Calculated properties

* CaY2Ag2Au [I4mm]: HSE06 hybrid DFT mean atomic volume 24.4 Å3/atom
* Ti6CuPd [Pm-3]: HSE06 hybrid DFT mean atomic volume 15.7 Å3/atom
* Cd4Zn4S5Se3 [P3m1]: DFT (PBEsol) mean atomic volume 23.0 Å3/atom
* AlVO4 [P2/c]: PET-MAD-S 1.6 (machine-learned potential) mean atomic volume 9.1 Å3/atom
* Zr2CN [I41/amd]: rVV10 mean atomic volume 12.9 Å3/atom
* BSe [R-3m], biaxial ε∥ = +1%, (0001) plane: r²SCAN+D3(BJ) mean atomic volume 16.4 Å3/atom
* InGa4As2P3 [R3m]: GFN1-xTB (tight binding) mean atomic volume 23.4 Å3/atom
* InGaAlP3 [C2221]: GFN1-xTB (tight binding) mean atomic volume 23.0 Å3/atom
* NbPt4 [I4/m]: r2SCAN meta-GGA mean atomic volume 15.6 Å3/atom
* beta-NiMn, uniaxial strain ∥ [110]: +0.8%: HSEsol mean atomic volume 12.5 Å3/atom [lab value: unstrained NiMn (Pm-3m): volume 13.23 Å³/atom (diffraction)]
* BeZnCd2Se4 [P-42m]: DFT (PBEsol) mean atomic volume 23.5 Å3/atom
* Sc2NO [R-3m]: DFT (PBEsol) mean atomic volume 10.9 Å3/atom
* Zn3STeSe [Cc]: DFT (PBEsol) mean atomic volume 22.9 Å3/atom
* PtPN [P213]: r2SCAN meta-GGA mean atomic volume 12.3 Å3/atom
* HgPbS [P3m1]: DFT (PBEsol) mean atomic volume 26.6 Å3/atom
* Cu2InAlSe3S [P1]: DFT-LDA mean atomic volume 21.3 Å3/atom
* Sb4Al4NAs7 [R3m]: HSE06 hybrid DFT mean atomic volume 25.6 Å3/atom
* LiCa3Ru2Ga6 [R3m]: SOGGA mean atomic volume 17.8 Å3/atom
* 2H-SnS2 [P-3m1], -2% uniaxial strain along [1-100]: optPBE-vdW mean atomic volume 24.0 Å3/atom
* SbSBr [C2/m], under 8 GPa pressure: DFT-LDA mean atomic volume 21.7 Å3/atom [lab value: SbSBr (Pnma) at ambient pressure: volume 26.18 Å³/atom (diffraction)]
* AuAg3 [I4/mmm], biaxial ε∥ = -1%, (001) plane: HSE06 hybrid DFT mean atomic volume 17.5 Å3/atom
* CdGa2Te4 [R-3m]: r²SCAN+D3(BJ) mean atomic volume 31.5 Å3/atom [lab value: CdGa2Te4 (I-4): volume 31.32 Å³/atom (diffraction)]
* PbSbO2Cl [Cmcm]: DFT (PBEsol) mean atomic volume 18.4 Å3/atom [lab value: volume 18.69 Å³/atom (diffraction)]
* CuS2 [Pnnm]: HISS mean atomic volume 16.5 Å3/atom [lab value: CuS2 (P21): volume 15.46 Å³/atom (293 K, diffraction)]